Simulation summary

With r2SCAN+U, we obtain for CrPO4 (chromium orthophosphate) in Cmmm a maximum atomic magnetic moment μ_max of 2.31 Bohr magnetons, a magnetic polarization J of 0.00 T and an energy gain of the FM state over the most stable alternative spin configuration of -116 meV per magnetic atom. In experiments on CrPO4 (Cmcm), the ordered moment is 2.55 μB (for Cr, 5 K, powder neutron diffraction).
With r2SCAN, we obtain for ScCrBC in P63mc a maximum atomic magnetic moment μ_max of 0.63 Bohr magnetons, a magnetic polarization J of 0.00 T, a magnitude of the spin polarization at the Fermi level of 0.00 % and an energy gain of the FM state over the most stable alternative spin configuration of -9 meV per magnetic atom.
With PBEsol, we obtain for BaFeN3 in Cmcm (remark: the magnetic order is undecided) a maximum atomic magnetic moment μ_max of 0.16 Bohr magnetons, a magnetic polarization J of 0.00 T, a magnitude of the spin polarization at the Fermi level of 0.00 % and an energy gain of the FM state over the most stable alternative spin configuration of -3 meV per magnetic atom.
Calculations on Gd2Mn2Ni5Cu3 in R3m with r2SCAN yield a maximum atomic magnetic moment μ_max of 7.10 Bohr magnetons, a magnetic polarization J of 0.32 T, a magnitude of the spin polarization at the Fermi level of 42 % and an energy gain of the FM state over the most stable alternative spin configuration of -37 meV per magnetic atom.
With r2SCAN+U, we obtain for ScMoO2 in C2/c a maximum atomic magnetic moment μ_max of 2.13 Bohr magnetons, a magnetic polarization J of 0.00 T and an energy gain of the FM state over the most stable alternative spin configuration of -567 meV per magnetic atom.
Calculations on PaRhSn in P-62m with r2SCAN (remark: the magnetic order is undecided) yield a maximum atomic magnetic moment μ_max of 0.78 Bohr magnetons, a magnetic polarization J of 0.18 T, a magnitude of the spin polarization at the Fermi level of 75 % and an energy gain of the FM state over the most stable alternative spin configuration of 2 meV per magnetic atom.
With r2SCAN+U, we obtain for BiVO3 in P21/c a maximum atomic magnetic moment μ_max of 1.53 Bohr magnetons, a magnetic polarization J of 0.00 T and an energy gain of the FM state over the most stable alternative spin configuration of -2 meV per magnetic atom.
With r2SCAN, we obtain for Li2HfV6N9 in P6322 (remark: the magnetic order is undecided) a maximum atomic magnetic moment μ_max of 0.94 Bohr magnetons, a magnetic polarization J of 0.02 T, a magnitude of the spin polarization at the Fermi level of 81 % and an energy gain of the FM state over the most stable alternative spin configuration of 3 meV per magnetic atom.
Calculations on CuTiO3 (copper(II) titanate) in P1 with r2SCAN+U yield a maximum atomic magnetic moment μ_max of 0.69 Bohr magnetons, a magnetic polarization J of 0.00 T and an energy gain of the FM state over the most stable alternative spin configuration of -2 meV per magnetic atom.
Calculations on SrFe2OS2 in Pmmn with r2SCAN yield a maximum atomic magnetic moment μ_max of 2.93 Bohr magnetons, a magnetic polarization J of 0.00 T and an energy gain of the FM state over the most stable alternative spin configuration of -78 meV per magnetic atom. Experimentally, it has an ordered moment of 3.3 μB (for Fe, 10 K, neutron powder diffraction).
With r2SCAN, we obtain for Fe2CoAl in Immm a maximum atomic magnetic moment μ_max of 2.71 Bohr magnetons, a magnetic polarization J of 1.58 T, a magnitude of the spin polarization at the Fermi level of 40 % and an energy gain of the FM state over the most stable alternative spin configuration of 95 meV per magnetic atom.
With r2SCAN, we obtain for MnCo2 in I4/mmm a maximum atomic magnetic moment μ_max of 3.42 Bohr magnetons, a magnetic polarization J of 2.35 T, a magnitude of the spin polarization at the Fermi level of 23 % and an energy gain of the FM state over the most stable alternative spin configuration of 262 meV per magnetic atom.
Calculations on ZnMnS2 in P-4m2 with r2SCAN yield a maximum atomic magnetic moment μ_max of 4.12 Bohr magnetons, a magnetic polarization J of 0.00 T and an energy gain of the FM state over the most stable alternative spin configuration of -125 meV per magnetic atom.
Calculations on GdAlNb2O6 in C2 with r2SCAN (remark: the magnetic order is undecided) yield a maximum atomic magnetic moment μ_max of 6.86 Bohr magnetons, a magnetic polarization J of 0.66 T and an energy gain of the FM state over the most stable alternative spin configuration of 0.0 meV per magnetic atom.
Calculations on GaCrF6 in P312 with r2SCAN+U (remark: the magnetic order is undecided) yield a maximum atomic magnetic moment μ_max of 2.42 Bohr magnetons, a magnetic polarization J of 0.40 T and an energy gain of the FM state over the most stable alternative spin configuration of 0.1 meV per magnetic atom.
Calculations on BaVO3 in P63/mmc with r2SCAN yield a maximum atomic magnetic moment μ_max of 0.84 Bohr magnetons, a magnetic polarization J of 0.18 T, a magnitude of the spin polarization at the Fermi level of 100 % and an energy gain of the FM state over the most stable alternative spin configuration of 33 meV per magnetic atom.
With r2SCAN, we obtain for CuFe4AlS8 in R3m (remark: the magnetic order is undecided) a maximum atomic magnetic moment μ_max of 3.56 Bohr magnetons, a magnetic polarization J of 0.00 T and a magnitude of the spin polarization at the Fermi level of 0.00 %.
Calculations on FeN in Fm-3m with r2SCAN yield a maximum atomic magnetic moment μ_max of 3.58 Bohr magnetons, a magnetic polarization J of 0.00 T and an energy gain of the FM state over the most stable alternative spin configuration of -62 meV per magnetic atom.
Calculations on CuBeO2 in P42/mmc with r2SCANh yield a maximum atomic magnetic moment μ_max of 0.68 Bohr magnetons, a magnetic polarization J of 0.00 T and an energy gain of the FM state over the most stable alternative spin configuration of -8 meV per magnetic atom.
With r2SCAN+U, we obtain for LiYVWO6 in P42/n a maximum atomic magnetic moment μ_max of 1.48 Bohr magnetons, a magnetic polarization J of 0.00 T and an energy gain of the FM state over the most stable alternative spin configuration of -9 meV per magnetic atom.
Calculations on CuC5O2N2H3Br in Pmc21 with r2SCAN+rVV10 (remark: the magnetic order is undecided) yield a maximum atomic magnetic moment μ_max of 0.61 Bohr magnetons, a magnetic polarization J of 0.07 T, a magnitude of the spin polarization at the Fermi level of 100 % and an energy gain of the FM state over the most stable alternative spin configuration of 0.0 meV per magnetic atom.
With r2SCAN, we obtain for CaNi8F24 in Pm-3 a maximum atomic magnetic moment μ_max of 1.14 Bohr magnetons, a magnetic polarization J of 0.30 T, a magnitude of the spin polarization at the Fermi level of 100 % and an energy gain of the FM state over the most stable alternative spin configuration of 19 meV per magnetic atom.
Calculations on Sr2MnWO6 in P21/c with r2SCAN yield a maximum atomic magnetic moment μ_max of 4.12 Bohr magnetons, a magnetic polarization J of 0.00 T and an energy gain of the FM state over the most stable alternative spin configuration of -21 meV per magnetic atom. In the lab, it shows an ordered moment of 4.54 μB (for Mn, 2.4 K, neutron powder diffraction).
With r2SCAN, we obtain for MnFeGe2 in P21 a maximum atomic magnetic moment μ_max of 2.97 Bohr magnetons, a magnetic polarization J of 1.01 T, a magnitude of the spin polarization at the Fermi level of 3 % and an energy gain of the FM state over the most stable alternative spin configuration of 9 meV per magnetic atom.